According to MACE-MPA-0 (machine-learned potential), CdMgZn2Te4 (Pmm2) (+3% uniaxial strain along [010]) has a volume of 33 A^3/atom.
At the MACE-MPA-0 (machine-learned potential) level, Li6CdO4 (P42/nmc) shows a lowest optical phonon frequency at Γ (imaginary shown as negative) of 69.60 cm⁻¹.
According to PBE, rhombohedral Hg$_2$SSe (R3m, no. 160) (in the Cd$_2$SSe lattice) (remark: without LO-TO splitting) has a maximum zone-center phonon frequency (no LO-TO splitting) of 236 cm⁻¹.
According to HSE06@PBE, hexagonal Pb$_6$SiO$_8$ (P6$_3$mc, no. 186) (in the Sn$_6$SiO$_8$ lattice) has a calculated smallest valence-to-conduction band gap at the same k-point of 2.871 eV.
At the PBE level, monoclinic CrTiNb$_2$N$_4$ (P2/m, no. 10) shows a net magnetization of 0.0 μB/atom.
At the MACE-MPA-0+D3(BJ) (machine-learned potential) level, monoclinic Al$_6$GaP$_7$ (Cm, no. 8) shows a heat of formation of -0.6 eV atom⁻¹.
According to SCAN, orthorhombic Sn$_2$Au$_3$Pd$_3$ (Pmm2, no. 25) (P = 12 GPa) has a density of electronic states g(E) within roughly 0.2 eV on either side of the Fermi level of 0.342 states/eV per atom.
At the PBE level, MgZn2O3 (Cm) shows a calculated smallest valence-to-conduction band gap at the same k-point of 1.388 eV. In experiments on MgZn2O3 (alloy, P63mc), the band gap is 3.99 eV (film, optical transmission).
At the r2SCAN level, cubic SbNa$_3$ (Fm$\bar{3}$m, no. 225) shows a volume of 26 A^3/atom. Experiment gives SbNa3 (P63/mmc) a volume of 29.48 Å³/atom (diffraction).
According to PBE+D3(BJ), trigonal NbTaO$_4$ (P$\bar{3}$m1, no. 164) has a density of electronic states g(E) within roughly 0.4 eV on either side of the Fermi level of 0.660 states/eV per atom.
At the PBE level, GaCl2 (Pnna) shows a calculated energy band gap of 3.5 eV.
At the PBEsol level, monoclinic Zr$_2$Cu (C2/m, no. 12) shows a shortest center-to-vertex distance in the Cu coordination polyhedron of 2.496 Å and a first-shell Cu bond distance (max.) of 3.205 Å.